Calculated properties

BaPbAl4Se4Te4 [C222], on the lattice of BaCaAl4Se4Te4 | HSE06 | calculated minimum vertical band gap: 2.800 eV
Pb5MgSe6 [No. 12] | HSE06 | calculated minimum vertical band gap: 1.396 eV
Tl2ZnF4 [No. 139], -1% isotropic strain within the (001) plane | WC | calculated minimum vertical band gap: 3.555 eV
zinc(II) oxide [No. 87] | DD-RSH-CAM | calculated minimum vertical band gap: 4.257 eV [experimental value: ZnO (wurtzite, P63mc): band gap 3.35 eV (300 K, direct)]
Sn4Se3SC4N4F4 [No. 6], -1.5% isotropic strain within the (001) plane | evGW0@r2SCAN | calculated minimum vertical band gap: 4.614 eV
GaAlPAs [No. 25], -3% isotropic strain within the (001) plane | HSE06 | calculated minimum vertical band gap: 2.236 eV
Cd5OTe4 [No. 119], uniaxial strain ε = -3.6% along [001] | GW (G0W0@r2SCAN) | calculated minimum vertical band gap: 1.356 eV
CsKSb3 [Fmmm] | PBE0 (remark: doubtful) | calculated minimum vertical band gap: 0.874 eV
Ba2BiTaO6 [No. 148], at a pressure of 2 GPa | GW (G0W0@PBEsol) | calculated minimum vertical band gap: 3.552 eV | median optical transition energy E_med: 8.051 eV [experimental value: Ba2BiTaO6 (R-3): band gap 3.2 eV (film, 40 nm, optical absorption)]
Rb3NbO4 [I-42m] | r²SCAN | calculated minimum vertical band gap: 3.827 eV
barium zincate [No. 152], -2.4% isotropic strain within the (10-10) plane | DSH | calculated minimum vertical band gap: 5.252 eV
C8H5ClN4 [No. 2] | TM | calculated minimum vertical band gap: 2.815 eV
LuOH [No. 166] | r2SCAN+SOC | calculated minimum vertical band gap: 4.034 eV
Mg3PbZn2S6 [No. 1], lattice parameters set to Mg3HgZn2S6 values | HSE06 | calculated minimum vertical band gap: 2.787 eV
Pb3CdSe4 [No. 38] | HSE06 | calculated minimum vertical band gap: 1.148 eV | median optical transition energy E_med: 3.340 eV
SnZrO3 [Amm2], -0.5% biaxial strain in the (010) plane | HSE06 | calculated minimum vertical band gap: 3.424 eV | hole conductivity effective mass (directional harmonic mean): 0.537 m_e | ΔE vs. the undeformed cell: 0.562 meV/atom | average in-plane stress (tensile positive): -0.971 GPa
MgZn5Se2Te4 [No. 156], uniaxial strain ε = +1.5% along [1-100] | HSE06 | calculated minimum vertical band gap: 1.619 eV | ΔE vs. the undeformed cell: 1.070 meV/atom | uniaxial stress (+ tensile, − compressive): 0.897 GPa
RbClF [No. 139] | M06-2X | calculated minimum vertical band gap: 7.967 eV
Cd2SiGeP3As [No. 1] | TPSSh | calculated minimum vertical band gap: 1.792 eV
cesium tellurite [No. 150] | evGW@r2SCAN | calculated minimum vertical band gap: 6.476 eV
ZnTe [P6422], -3.6% biaxial strain in the (11-20) plane, other dimensions held | WC | calculated minimum vertical band gap: 0.821 eV [experimental value: unstrained ZnTe (F-43m): band gap 2.26 eV]
MgCd3SeTe3 [R3m] | BLYP | calculated minimum vertical band gap: 0.849 eV
C8H24Al2N2 [No. 14] | HSE06+D3 | calculated minimum vertical band gap: 6.769 eV
Mg2TiSiN4 [No. 31], +0.5% isotropic strain within the (001) plane | HSE06 | calculated minimum vertical band gap: 4.364 eV | ΔE vs. the undeformed cell: 0.488 meV/atom | average in-plane stress (tensile positive): 1.496 GPa